- ZrNi2Si2 (space group I4/mmm), +6.75% shear strain between [100] and [001]: LDA density of states N(E) averaged over approximately EF ± 0.2 eV 0.576 states/eV per atom
- AlCoSc2 (space group P4/mmm, tetragonal): LDA atomic volume 16.2 Å³ per atom
- FeRe (space group Pmma, orthorhombic): PBEsol lowest zone-center optical phonon frequency (negative if imaginary) 108.1 1/cm
- Bi9Cd4Sr9 (space group Pbam, orthorhombic), +2% (010) biaxial strain: MGGAC density of states N(E) averaged over approximately EF ± 0.4 eV 0.287 states/eV per atom
- NiCu (space group Pm-3m): r2SCAN crystallographic density Dx 9.274 g cm⁻³, mean NN distance 2.422 Å, unit-cell parameter a 2.797 Å, average nearest-neighbor distance at the 8-coordinate Ni site 2.422 Å
- CsS3 (space group P-1, triclinic): PBEsol atomic volume 30.1 Å³ per atom; vs lab value: volume 30.64 Å³/atom (diffraction)
- ErSb2O4Cl (space group P4/mmm, tetragonal): TASK maximum local spin moment 2.852 μ_B
- Mn6NiAl (space group Pm-3): PBEsol density of states N(E) averaged over approximately EF ± 0.2 eV 1.481 states/eV per atom, spin polarization near EF 26.84 %, maximum local spin moment 0.281 μ_B